Computed values

PBEsol run on Mo2CoAg (Pmm2) finished: volume per atom = 14.1 Å³/atom
BEEF-vdW run on beta-MoSi2 (P6222), +0.8% biaxial strain in the (10-10) plane finished: volume per atom = 13.7 Å³/atom [experimental value: unstrained MoSi2 (I4/mmm): volume = 13.42 Å³/atom (diffraction)]
PBEsol run on Zn4AlGaO7 (P63/mmc), +3% equibiaxial strain in (0001) finished: volume per atom = 11.4 Å³/atom
PBEsol run on Sn2ZnN (P63/mmc) finished: volume per atom = 17.7 Å³/atom
MACE-MPA-0 (machine-learned potential) run on ZrRuIr2 (P4/mmm) finished: volume per atom = 15.8 Å³/atom
HSE06 run on CaGaAsO (P63mc) finished: volume per atom = 19.0 Å³/atom
PBEsol run on MoCrIr6 (P4/mmm), -1.5% uniaxial deformation along [100] finished: volume per atom = 13.8 Å³/atom
SOGGA run on Sr2TiNbO6 (C2/m) finished: volume per atom = 12.3 Å³/atom
r2SCAN run on ordered In0.2Sc0.8N (I4/m) finished: volume per atom = 11.7 Å³/atom
rev-vdW-DF2 run on Hf3PtS8 (P-3m1) finished: volume per atom = 21.1 Å³/atom
r2SCAN run on ordered MnSe0.2Te0.8 (I-4m2), ferromagnetic (100) sheets with alternating magnetization finished: volume per atom = 30.0 Å³/atom
HSE06 run on RbZnCdBO3Cl2 (R3), external pressure of 0.5 GPa finished: volume per atom = 23.5 Å³/atom
r²SCAN+D3(BJ) run on S (P-1) finished: volume per atom = 26.1 Å³/atom [experimental value: S (Fddd): volume = 25.76 Å³/atom (298 K, diffraction)]
PBEsol run on AlNiO3 (R3c) finished: volume per atom = 8.7 Å³/atom
HSE06 run on Au5Cu3 (I4mm) finished: volume per atom = 15.6 Å³/atom
HSE06+D3(BJ) run on 6R-tantalum diselenide (R3m) finished: volume per atom = 20.2 Å³/atom [experimental value: TaSe2 (P63/mmc): volume = 21.75 Å³/atom (diffraction)]
HSE06 run on Hf2VGe2 (P4/mbm) finished: volume per atom = 17.1 Å³/atom
rev-vdW-DF2 run on indium(I) oxide (R-3m) (remark: doubtful: it relaxed to a cell whose proportions differ from the given one's by over 8%) finished: volume per atom = 20.3 Å³/atom
MACE-MPA-0 (machine-learned potential) run on LaSiO (R-3m) finished: volume per atom = 19.9 Å³/atom
r²SCAN+rVV10 run on Zr2AuNiCu2In2 (P-4m2) finished: volume per atom = 16.7 Å³/atom
PBEsol run on RuPt4Zn (P4/mmm) finished: volume per atom = 14.4 Å³/atom
r2SCAN run on Ta5MoCo4 (P4/mmm) finished: volume per atom = 14.6 Å³/atom
r2SCAN run on ZrVN2 (P3m1), +1% equibiaxial strain in (0001) finished: volume per atom = 10.5 Å³/atom
HSE06 run on In2GaBP4 (P1) finished: volume per atom = 20.2 Å³/atom
PBEsol run on Hf3NbRh12 (Im-3m), at 6 GPa finished: volume per atom = 14.3 Å³/atom
PBEsol run on tin monotelluride (P63/mmc), B4-type starting model finished: volume per atom = 39.0 Å³/atom [experimental value: SnTe (Fm-3m): volume = 31.45 Å³/atom (diffraction)]
PET-MAD-S 1.6 (machine-learned potential) run on LiNCO (R3m) finished: volume per atom = 10.8 Å³/atom
r2SCAN run on silver aluminum oxide (Pna21), -0.5% equibiaxial strain in (001) finished: volume per atom = 12.7 Å³/atom [experimental value: unstrained AgAlO2 (Pna21): volume = 12.73 Å³/atom (diffraction)]
SOGGA11 run on Ta4RhNi (I422) finished: volume per atom = 16.8 Å³/atom
rigid-ion Morse (force field) run on orthorhombic strontium stannate (Pnma) finished: volume per atom = 13.4 Å³/atom [experimental value: volume = 13.07 Å³/atom (diffraction)]
optB88-vdW run on ordered Sn0.5Si0.5P (I-42d) finished: volume per atom = 22.7 Å³/atom
AM05 run on Si3Ge2Sn (I-4m2) finished: volume per atom = 23.3 Å³/atom